compound & symmetry & system & method & remark & result & expt. \\
\hline
Mg3Zn4O7 & #160 & R3m order with 43% unlike pairs & PBE & - & calculated band-gap energy 1.3 eV & - \\
Zr2SnPtSe8 & - & isolated sheet & HSE06@PBE & doubtful: the k-points may have missed a band edge, or a crossing of bands & calculated band-gap energy 0.9 eV & - \\
ZrMo2S6 & - & isolated sheet, on the lattice of ZrSn2S6 & r2SCAN+rVV10 & - & density of states within about 0.2 eV of the Fermi energy 0.383 states/eV per atom & - \\
EuCu6Al6 & #12 & - & PBE+U & - & volume 15 Å³ per atom & - \\
RuCoNiAl & #216 & - & PBEsol & - & magnetization M 0.5 μB/atom & - \\
GeSiO4 & #113 & -1.2% biaxial strain in the (001) plane & PBEsol & - & volume 8 Å³ per atom & - \\
SnWO5 & #107 & - & vdW-DF-cx & - & formation energy from the elements -1.7 eV atom⁻¹ & - \\
LaCuOS & P4/nmm & +3% uniaxial strain along [110] & HSEsol & - & calculated minimum vertical band gap 2.767 eV & unstrained LaCuOS (P4/nmm): band gap = 3.1 eV \\